DFT results

PtCoFe2 (Cmcm), (001) slab, slab thickness = 4.1 Å / r2SCAN / work function 4.81 eV
CdZn2Mg3Te6 (P31m) / PBEsol / longitudinal sound speed in the polycrystalline material 3.570 km/s / aggregate shear-wave velocity V_S 1.748 km/s / θ_D from elastic constants 184.8 K
1T-SnSe2 (P-3m1) / MS2 (remark: doubtful: it includes the strain energy of another functional's geometry) / ΔE_f -0.40 eV atom⁻¹ [experimental value: formation enthalpy = -124.7 kJ/mol (298 K)]
rutile GeO2 (P4_2/mnm), (100) slab, slab thickness = 13.3 Å / HSE06@PBE / calculated minimum vertical band gap 3.648 eV [experimental value: bulk GeO2 (rutile, P42/mnm): band gap = 4.68 eV (10 K, optical absorption)]
GaAl2N3 (P63mc), neutral Al vacancy (site 2 of 2), 48-atom cell, from the pure elements / revTPSS (remark: doubtful: it includes the strain energy of another functional's geometry) / ΔE_f 8.77 eV
wurtzite CdO (P6_3mc), neutral oxygen-site vacancy, 36 atoms/cell / PBEsol / calculated largest energy gap near the Fermi level 0.943 eV / calculated electronic gap between occupied and empty levels 0.943 eV [experimental value: undoped CdO (Fm-3m): optical gap = 2.5 eV (direct)]
SnLi2N2 (P-3m1), neutral tin-site vacancy, 45 atoms/cell / AM05 / cell spin magnetic moment 4 Bohr magnetons / largest single-site spin moment (m_max) 0.342 Bohr magnetons
Si2GeC (P-4m2) / PET-MAD-S 1.6 (machine-learned potential) / volume per atom 15.0 Å³/atom
chlorargyrite (AgCl), (001) slab, slab thickness = 10.9 Å / r2SCAN / EA 4.15 eV [experimental value: AgCl (Fm-3m): electron affinity = 3 eV]
ScAlO3 (R3c), Sn substituting for Al, 1 in 8 / LDA / unit-cell parameter a 5.105 angstrom / length of lattice vector c 13.12 angstrom / average nearest-neighbor distance at the 6-coordinate dopant site 2.136 angstrom / ΔV_atom/V_atom 3.894 %
MoW2 (I4/mmm), (001) slab, slab thickness = 9.5 Å / PBEsol / average nearest-neighbor distance ⟨d_NN⟩ 2.644 angstrom / separation of the film's two opposite outermost atomic planes 7.516 angstrom / minimum distance between any two atoms 2.612 angstrom
BiMgK (P4/nmm), (100) slab, slab thickness = 7.3 Å / BLYP / ionization potential 2.94 eV
rock-salt KCl (Fm-3m), neutral K vacancy, 32-atom cell / B3LYP (remark: doubtful) / cell spin magnetic moment 1 Bohr magnetons
Zn6STe5 (P-4m2) / r2SCAN / unit-cell parameter a 4.247 angstrom / length of lattice vector c 17.89 angstrom
ordered Ge0.5Si0.5O2 (P2_1/c), (001) slab, slab thickness = 4.7 Å / vdW-DF-cx (remark: doubtful: it includes the strain energy of another functional's geometry) / surface energy per unit area 1.30 J/m^2
Cu, (001) slab, slab thickness = 10.7 Å / r2SCAN / work function 4.48 eV [experimental value: work function = 4.59 eV (fcc, single crystal, (001) face)]